Calculated properties

[HSE06 hybrid DFT] TiGeO₄ [Cmmm]: computed smallest valence-to-conduction band separation at the same k-point = 2.91 eV
[HSE06 hybrid DFT] BaSrZnWO6 [F-43m]: computed smallest valence-to-conduction band separation at the same k-point = 4.65 eV, computed Eg^SOC = 4.52 eV, theoretical density = 7.29 g/cc, energy above the convex hull of competing phases = 16 meV per atom; vs measured: BaSrZnWO6 (Fm-3m): band gap = 3.5 eV (powder, 295 K, diffuse reflectance)